Simulation summary

| compound | symmetry | expt. | method | cell volume per atom [Å³ per atom] |
|---|---|---|---|---|
| monoclinic CuInW₂O₈ | C2/c | volume = 11.68 Å³/atom (diffraction) | r²SCAN | 12 |